First-principles data

When ordered InSe₀.₇₅S₀.₂₅ (P3m1) is calculated with DFT-LDA (remark: doubtful: the gap is so narrow that the bands may be inverted), the directionally averaged hole effective mass (harmonic mean) is 0.086 m_0.
We ran HSE06@PBE on Ga₃NO₃ (R3̄m) and found that its calculated bandgap energy is 3.1 eV.
When W3MoO12 (Pmm2) (+3% uniaxial strain along [010]) is calculated with SevenNet-0 (machine-learned potential), the strain energy is 7.423 meV atom⁻¹ and the applied uniaxial stress (σ > 0 for tension) is 5.588 GPa.
We ran r²SCAN on LaScO₃ (lanthanum scandate) (P3m1) and found that its lowest zone-centre optic mode frequency (negative when imaginary) is 130.1 cm-1.
When Ni₇CoGe₄Si₄ (Pm) is calculated with r²SCAN, the a is 5.183 Å, the lattice parameter b is 3.373 Å, the c is 11.47 Å, the density is 7.226 g cm⁻³, the nearest-neighbor distance averaged over all atoms is 2.290 Å and the lattice angle β of the conventional cell is 90.00 deg.
We ran GGA-PBEsol on Hf3SiO8 (Immm) and found that its V/N is 11 Å^3/atom.
We ran GGA-PBEsol on Al2TeS (R-3m) and found that its density of electronic states g(E) within roughly 0.2 eV on either side of the Fermi level is 0.422 states/eV per atom and its mean Fermi speed is 7.094 10⁵ m/s.
We ran MACE-MPA-0 (machine-learned potential) on MgCo3O4 (P3m1) (remark: not the ground state; without LO-TO splitting) and found that its ω_max(Γ) is 492 cm-1.
We ran GGA-PBEsol on the hafnium niobium oxide HfNbO₄ (P4̄m2) (under uniaxial strain of +1.5% in the [100] direction, other dimensions fixed) and found that its density of electronic states g(E) within roughly 0.2 eV on either side of the Fermi level is 0.646 states/eV per atom, its strain energy is 2.767 meV atom⁻¹ and its applied uniaxial stress (σ > 0 for tension) is 6.133 GPa.
When ZnGeN₂ (zinc germanium nitride) (R3m) is calculated with GGA-PBE (remark: without LO-TO splitting), the ω_max(Γ) is 741 cm-1. In experiments on ZnGeN2 (Pna21), the highest zone-centre phonon is 785.9 cm⁻¹ (single crystal, polarized micro-Raman).
We ran MACE-MPA-0 (machine-learned potential) on the sodium copper oxide Na₄CuO₃ (Cc) and found that its E_f is -1.2 eV per atom.
We ran r²SCAN+D3(BJ) on NbWMo2S8 (Pmm2) and found that its V/N is 18 Å^3/atom.
When Cd₆SSe₅ (Cm) is calculated with GGA-PBE, the calculated bandgap energy is 0.6 eV.
When ZrSi₇C₈ (P3m1) is calculated with GFN1-xTB (tight binding), the calculated bandgap energy is 0.6 eV.
When ordered CdSe₀.₈Te₀.₂ (I4̄m2) is calculated with PET-MAD-S 1.6 (machine-learned potential), the bulk modulus K is 45 GPa.
When the indium scandium oxide InSc₃O₆ (Cm) is calculated with HSE, the calculated direct gap Eg,dir is 5.446 eV.